Computed values

| Compound | Space group | Case | Functional | Remark | Result | experiment |
|---|---|---|---|---|---|---|
| Bi2Te2S | - | two-dimensional (2D) nanosheet, +2% in-plane biaxial strain | PBE0@PBE | - | ionization potential 6.31 eV | - |
| orthorhombic VMoB4 | #47 | - | MACE-MPA-0 (machine-learned potential) | - | bulk modulus 330 GPa | - |
| rhombohedral ordered Ge0.125Si0.875 | #146 | - | GGA-PBE | - | volume 18.8 Å³ per atom | - |
| tetragonal K2NaBiF6 | #123 | external pressure of 3 GPa | PET-OMAD-S (machine-learned potential) | - | volume 17.4 Å³ per atom | - |
| trigonal ordered CuSn0.5Ge0.5O2 | #164 | - | MACE-MPA-0 (machine-learned potential) | - | elastic constant C44 19.90 GPa | - |
| CdMgS2 | P3m1 | - | HSE06@PBE | - | calculated band gap 2.83 eV | - |
| orthorhombic Al3B5N8 | #25 | external pressure of 3 GPa | rev-vdW-DF2 | - | lattice constant a 2.698 Å; lattice constant b 5.912 Å; lattice constant c 9.686 Å; density 2.655 g/cm³; mean distance to the nearest neighbour 1.523 Å; shortest distance from Al to its first shell of neighbours 1.692 Å | - |
| rhombohedral Sn2Si3CGe4 | #160 | - | r²SCAN | doubtful: it includes the strain energy of another functional's geometry | energy of formation 0.37 eV per atom | - |
| CoAgCu2 | C2/m | +1% biaxial strain in the (001) plane | GGA-PBE | - | lattice constant a 8.752 Å; lattice constant b 2.653 Å; lattice constant c 4.692 Å; density 9.102 g/cm³; mean distance to the nearest neighbour 2.587 Å; shortest distance from Co to its first shell of neighbours 2.583 Å | - |
| MgCu2-type SrAl2 | Fd-3m | - | r²SCAN | - | volume 23.5 Å³ per atom | - |
| monoclinic ordered Hf0.5Ti0.5O2 | #7 | -1.5% (010) biaxial strain | PET-OMat-S (machine-learned potential) | - | energy relative to the unstrained cell 6.430 meV/atom; mean in-plane stress, positive in tension -6.314 GPa | - |
| rock-salt ZnTe | #225 | - | PET-MAD-S 1.6 (machine-learned potential) | - | volume 23.5 Å³ per atom | ZnTe (F-43m): volume 28.22 Å³/atom (diffraction) |
| rutile GeO2 | P42/mnm | - | DFT-LDA | - | static permittivity 12.9 | static permittivity 14.5 (single crystal, in the basal plane, infrared reflectance) |
| LiScRu2O6 | I-42m | - | SevenNet-l3i5 (machine-learned potential) | - | volume 11.1 Å³ per atom | - |
| 2H-SiC | #186 | starting from the wurtzite structure | DFT-LDA | - | energy relative to the R3m structure 2.53 meV/atom | - |
| cubic MgCuSn | #216 | - | PBE+D3(BJ) | - | density of states within about 0.2 eV of the Fermi level 0.323 states/eV per atom; mean Fermi velocity 10.66 10⁵ m/s; shear modulus (Hill average) 42.75 GPa; Young's modulus (Hill average) 105.9 GPa; elastic constant C11 117.2 GPa; elastic constant C12 42.64 GPa | - |